{"compound": "BaPbZr2O6", "space_group": "Cm", "method": "PBEsol", "lowest zone-centre optic mode frequency (negative when imaginary) [cm^-1]": -28.30, "average high-frequency dielectric constant": 5.497, "long-wavelength index of refraction (isotropic average)": 2.345}
{"compound": "Pb3Cd3S2Se4", "space_group": "P4mm", "method": "PET-MAD-S 1.6 (machine-learned potential)", "volume per atom [A^3/atom]": 26}
{"compound": "Hg2SSe", "space_group": "Amm2", "system": "on the lattice of Pb2SSe", "method": "rev-vdW-DF2", "remark": "doubtful", "DOS near EF (about ±0.2 eV) [states/eV per atom]": 0.283}
{"compound": "sodium manganese dioxide (NaMnO2)", "space_group": "P-1", "method": "r2SCAN", "largest local magnetic moment (spin contribution) [μ_B]": 3.264, "expt.": "ordered moment 2.92 μB (for Mn, neutron powder diffraction)"}
{"compound": "C15 Co2Sc", "method": "SevenNet-l3i5 (machine-learned potential)", "remark": "without LO-TO splitting", "highest phonon wavenumber at q = 0 (without LO–TO splitting) [cm^-1]": 257}
{"compound": "Cu5W", "space_group": "P6322", "system": "P = 12 GPa", "method": "r2SCAN", "DOS near EF (about ±0.4 eV) [states/eV per atom]": 0.570}
{"compound": "AgNaB2Se4", "space_group": "I422", "method": "PBEsol", "E_f [eV/atom]": -0.2}
{"compound": "CrNiRbF6", "space_group": "Imma", "method": "PBE+U", "a-axis lattice constant [Å]": 7.291, "lattice parameter b [Å]": 7.383, "cell length c [Å]": 10.42}
{"compound": "Al3ScC3", "space_group": "P63/mmc", "system": "-1% [0001] uniaxial strain", "method": "PBEsol", "remark": "without LO-TO splitting", "highest phonon wavenumber at q = 0 (without LO–TO splitting) [cm^-1]": 805}
{"compound": "PdNi", "space_group": "R-3m", "method": "MACE-MPA-0 (machine-learned potential)", "E_f [eV/atom]": 0.1}
{"compound": "Ti2ZrSr3O9", "space_group": "Cmmm", "method": "r2SCAN", "volume per atom [A^3/atom]": 13}
{"compound": "Al2SeS", "space_group": "R3m", "method": "MACE-MPA-0+D3(BJ) (machine-learned potential)", "lowest zone-centre optic mode frequency (negative when imaginary) [cm^-1]": 74.92}